Calculated properties

Compound, Symmetry, Theory, Calculated lowest direct bandgap [eV], experimental value
CdLu2S4, #227, HSE06@PBE, 2.125, "band gap 2.5 eV (powder, 300 K, optical)"